Simulation summary

When half-Heusler lithium zinc nitride is calculated with r2SCANh, the average volume per atom is 9.5 Å3/atom. In the lab, it shows a volume of 9.67 Å³/atom (diffraction).
We ran the study of adsorption in HSE06 (starting from r2SCAN's structures) on the (110) surface of zinc-blende AlP in F-43m and found that its O adsorption energy (HSE06) is 0.41 eV, its S adsorption energy (HSE06) is -0.03 eV and its ΔΔE_ads(O − S) from HSE06 hybrid DFT is 0.44 eV.
When Ti replacing vanadium in triclinic barium pyrovanadate in P1̄ is calculated with the study of a defect (r2SCAN, against HSE06's band edges), the defect formation enthalpy at mid-gap EF under the growth conditions most favourable to the defect is 1.33 eV.
We ran r2SCAN on tetragonal TiRh₈ in I4/mmm and found that its mean energy for a set of vacant lattice sites is 2.05 eV.
We ran r2SCAN on orthorhombic MoCoB₂ in Pnma (non-spin-polarized) and found that its average volume per atom is 9.0 Å3/atom.
When cubic Zr₃Zn₃O in Fd3̄m is calculated with PBEsol, the density is 7.50 g/cm³, the E_compound − E_competing phases is -18 meV atom⁻¹ and the N(EF) is 0.74 per eV per atom.
When cubic Pd₇Cu in Fm3̄m is calculated with PBEsol, the incompressibility is 200 GPa.
We ran r2SCAN on orthorhombic Zr₃BN in Cmcm and found that its average volume per atom is 15.0 Å3/atom.
When Hg7Cd4MoTe8S4 in P1 is calculated with r2SCAN+rVV10, the average volume per atom is 31.0 Å3/atom.
When ZnSb2O4 in P42/mbc is calculated with r2SCAN+rVV10, the theoretical bandgap is 2.91 eV.
We ran r2SCAN+rVV10 on monoclinic Fe₂VSe₃ in P2₁/m and found that its exfoliation energy (E_exf) is 19.81 meV/Å^2.
We ran HSE06 on AgCu3Al4Te8 in P1 and found that its valence band complexity factor Nv*K* from HSE06 is 1.0, its smallest principal hole effective mass (HSE06) is 0.45 m_0, its largest eigenvalue of the HSE06 hole effective mass tensor is 0.57 m_0, its minimum vertical separation between the two highest valence bands near the VBM (HSE06) is 0.05 eV, its assured hole complexity factor calculated with the HSE06 hybrid functional is 1.0 and its assured DOS mass md* for holes from HSE06 is 0.51 m_0.